r2SCAN run on Au3F7Fe (space group Cmmm, #65) finished: volume = 16 Å³/atom
r²SCAN+D3(BJ) run on AlGa7Se5Te3 (space group P3m1, #156) finished: volume = 27 Å³/atom
HSE06+D3 run on CO2 (space group P4_2/mnm, #136), at 1 GPa finished: volume = 14 Å³/atom; vs measured: CO2 (Pa-3) at ambient pressure: volume = 14.82 Å³/atom (150 K, diffraction)
rVV10 run on C10H8Br2Fe (space group P2_1, #4), at 2 GPa finished: volume = 10 Å³/atom; vs measured: C10H8Br2Fe (P21) at ambient pressure: volume = 11.53 Å³/atom (100 K, diffraction)
HSE06 run on CoGeO3 (space group R32, #155) finished: volume = 10 Å³/atom; vs measured: CoGeO3 (C2/c): volume = 11.11 Å³/atom (diffraction)
HSE06 run on Hg2PbTe4Zn (space group R3m, #160) finished: volume = 36 Å³/atom
PBEsol run on LiNi5 (space group R32, #155) finished: volume = 10 Å³/atom
r2SCAN run on CrCu3La2P4 (space group P-4m2, #115) finished: volume = 17 Å³/atom
PBEsol run on Bi3SbTe3 (space group P21/m) finished: volume = 35 Å³/atom
SevenNet-0 (machine-learned potential) run on CrF6Hf (space group I4/mmm, #139), at 3 GPa finished: volume = 17 Å³/atom
PET-MAD-S 1.6 (machine-learned potential) run on In3GaAs2Sb2 (space group Pmm2) finished: volume = 30 Å³/atom
MEAM (force field) run on MnFeCoNi (space group R3m) finished: volume = 12 Å³/atom
HSE06 run on LaPd2Zn2 (space group I4/mmm, #139) finished: volume = 20 Å³/atom
PET-OMat-S (machine-learned potential) run on Cu2S4SiSr (space group I-42m, #121) finished: volume = 20 Å³/atom
HSE06+D3 run on C4H8N2O4 (space group C2/m, #12) finished: volume = 9 Å³/atom; vs measured: volume = 9.35 Å³/atom (diffraction)
PBEsol run on Ta2Nb2SiC2 (space group R3m) finished: volume = 14 Å³/atom